DFT results

r2SCAN meta-GGA predicts that HfSi5N8 (space group I-4) (remark: doubtful) has a direction-averaged hole mass mh (harmonic mean) of 1.965 m_0.

PBE+D3 predicts that Pb2CGe (space group R3m) has an electronic density of states near the Fermi level (within about 0.2 eV) of 0.404 states/eV per atom and a mean Fermi velocity ⟨vF⟩ of 8.755 10⁵ m/s.

DFT (PBE) gives Cu2Sb (dicopper antimonide) (space group P4/nmm) (-0.75% biaxial strain in the (001) plane) a theoretical electronic band gap of 0.00 eV. Experimentally, unstrained Cu2Sb (P4/nmm) has a band gap of 0 eV (a metal, no gap).

r2SCAN meta-GGA gives AgCuS (silver copper sulfide) (space group Cmcm) (+1.2% uniaxial strain along [100]) a volume per atom of 18.3 A^3/atom. Measurements on unstrained AgCuS (Cmcm) find a volume of 18.00 Å³/atom (diffraction).

DFT-LDA predicts that Ga2YLaO6 (space group I-42m) (remark: doubtful: it includes the strain energy of another functional's geometry) has a ΔEf of -3.00 eV per atom.

DFT-LDA predicts that Ga2FeMoGe2 (space group P-4m2) (-1.6% uniaxial strain along [100]) has a volume per atom of 15.1 A^3/atom.

MACE-MPA-0 (machine-learned potential) predicts that Ga3PAs2 (space group Cm) (-1% uniaxial strain along [010]) has a strain energy per atom of 0.748 meV/atom and a uniaxial stress (tension positive) of -1.059 GPa.

PBE+D3(BJ) predicts that ordered VS1.5Se0.5 (space group P3m1) has a magnetic moment of 0.26 μ_B/atom.